First-principles data

| Compound | Space group | System | Theory | Remark | Result | observed |
|---|---|---|---|---|---|---|
| Cu3Nb2O8 | P-1 | Au substituting for Cu (site 1 of 2), 1 in 6 | PBE0 | not the ground state; doubtful: the cell isn't fully relaxed | calculated widest band gap in the vicinity of the Fermi level 2.305 eV; calculated energy of the lowest unoccupied state relative to the highest occupied state 0.857 eV; net magnetic moment of the simulation cell (spin only) 4 μB; maximum site-projected spin moment 0.760 μB | Cu3Nb2O8 (P-1): band gap 2.5 eV (film, 145 nm, 295 K, UV-vis absorption edge) |
| AlGa3As3Sb | Cm | - | DFT-HSE06 | - | average bond length from Ga to its 4 closest atoms 2.510 Å; average bond length from Al to its 4 closest atoms 2.516 Å | - |
| OsRuTe4 | P2/m | - | DFT-r2SCAN | - | min. internuclear distance 2.640 Å | - |
| CdGa2GeO6 | C2/c | (001) surface, 5.2 Å film | DFT-r2SCAN | - | valence band maximum below the vacuum level 7.06 eV | - |
| PtNiNb4 | P4mm | - | DFT-PBEsol | - | mean density of states in a window of roughly ±0.4 eV centred on EF 0.862 states/eV per atom; Voigt–Reuss–Hill shear modulus 57.90 GPa; modulus of elasticity (Hill average) 158.8 GPa; mixing energy relative to Nb2Pt and Nb2Ni in the P4/nmm structure -9.796 meV/atom; VRH Poisson's ratio 0.371; aggregate compressional wave velocity VP 5.113 km/s | - |
| Mo2V3ZrN6 | P3m1 | neutral Zr vacancy, supercell of 48 atoms | DFT-PBEsol | - | mean density of states in a window of roughly ±0.4 eV centred on EF 0.532 states/eV per atom | - |
| GaIn2Mg3Ca3 | - | (10-10) film, film thickness ~14 Å, plane indexed on the ordered lattice, Sr replacing the outermost Ca atoms | HISS | doubtful | mean density of states in a window of roughly ±0.2 eV centred on EF 0.455 states/eV per atom | - |
| Co5Cr | C2/m | - | DFT-PBEsol | doubtful | average volume per atom 10.3 A^3/atom | - |
| Ni2PtPdSi4 | Pm | - | DFT-r2SCAN | - | mean density of states in a window of roughly ±0.4 eV centred on EF 0.297 states/eV per atom; Voigt–Reuss–Hill shear modulus 81.49 GPa; modulus of elasticity (Hill average) 212.5 GPa; mixing energy relative to PtNiSi2 and PdNiSi2 in the P21/m structure 0.438 meV/atom; VRH Poisson's ratio 0.304; aggregate compressional wave velocity VP 5.942 km/s | - |
| silicon carbide (010) | Amm2 | 9.4-Å-thick slab | DFT (LDA) | - | electron work function 4.66 eV | SiC (phase not stated): work function 3.5 eV (effective Richardson value, thermionic emission) |
| Ni3SrSi2 | P6_3/mmc | neutral Ni antisite on the Si site, supercell of 36 atoms | DFT-r2SCAN | - | average nearest-neighbor outward relaxation at the defect site 0.008 Å; maximum host-atom displacement 0.083 Å | - |
| Ti6InBi | Amm2 | neutral Ti-on-In antisite, 32-atom cell | DFT-PBEsol | - | mean density of states in a window of roughly ±0.4 eV centred on EF 1.273 states/eV per atom | - |